{"compound": "rhombohedral RbIO3", "space_group": "R3m", "measured": "band gap 4.0 eV (powder)", "method": "HSE06", "calculated E_g [eV]": 3.78}
{"compound": "orthorhombic Hg2AsBr", "space_group": "Pmma", "method": "HSE06+D3", "formation energy [eV/atom]": -0.22}